First-principles data

Compound; Space group; System; Functional; Remark; Result; observed
SbTe; Fm-3m; R-3m symmetry prior to optimization; LDA; -; relative energy vs. the P-3m1 polymorph 107.4 meV per atom; -
wurtzite ZnSe; -; -; PET-OMAD-S+D3(BJ) (machine-learned potential); -; formation energy per atom -0.60 eV/atom; ZnSe (α, F-43m): formation enthalpy -170.5 kJ/mol, or -0.8836 eV/atom (298.15 K, third-law evaluation, transpiration vapour pressure)
AlS; P6_3mc; keeping the GaS lattice; PBE+D3(BJ); -; "average nearest-neighbor distance 2.322 Å; average distance from the Al site to its 4 nearest neighbors 2.383 Å"; -
TaAlN2O; C2/m; (001) biaxial strain, ε = +2.4%; PW91; -; computed Eg^dir 1.439 eV; -
NbVC2; R-3m; -; r2SCAN; -; near-Fermi-level density of states (DOS, window half-width ≈ 0.4 eV) 0.443 states/eV per atom; -
Ni3Co3Mg2C2; Pmmm; -; MACE-MPA-0 (machine-learned potential); -; softest optical mode frequency at q = 0 (negative if unstable) 88.75 cm⁻¹; -
GeBi2Sb2Te7; P3m1; -; LAK; -; electron effective mass m* 0.08 mₑ; -
orthorhombic GeS; -; -; PET-OMat-S (machine-learned potential); doubtful: it includes the strain energy of another functional's geometry; formation energy per atom -0.26 eV/atom; formation enthalpy -69 kJ/mol (orthorhombic)
L12 FePd3; Pm-3m; -; EAM (force field); -; mean atomic volume 14.0 Å^3/atom; -
CuPt; P6_3/mmc; keeping the CoCu lattice; PBEsol; -; "near-Fermi-level density of states (DOS, window half-width ≈ 0.2 eV) 0.323 states/eV per atom; mean Fermi speed 9.431 10⁵ m/s"; -
Cu2NiCo; P4mm; -; PET-OMat-S (machine-learned potential); -; formation energy per atom 0.04 eV/atom; -
CsICl2; R-3m; -; PBE; -; mean atomic volume 37.8 Å^3/atom; volume 35.27 Å³/atom (diffraction)
ZrSe; P6_3/mmc; keeping the ZrTe lattice; LDA; doubtful; mean Fermi speed 3.146 10⁵ m/s; -
α-BiB3O6; C2; -; PBE; doubtful: it relaxed to a cell whose proportions differ from the given one's by over 8%; computed Eg^dir 4.255 eV; -
InCr3O4Cl4; -; sheet, -1.5% biaxial strain in its plane; PET-OMat-S (machine-learned potential); -; "ΔE vs. the undeformed cell 4.809 meV per atom; mean in-plane stress (σxx + σyy)/2 (negative in compression) -2.373 N/m"; -
TiZr2Ge; R-3m; -; PBE; not the ground state; "crystal density 6.535 g/cm³; average nearest-neighbor distance 2.920 Å; cell parameter a 4.771 Å; cell parameter along the c axis 11.72 Å; average distance from the Ge site to its 8 nearest neighbors 2.924 Å"; -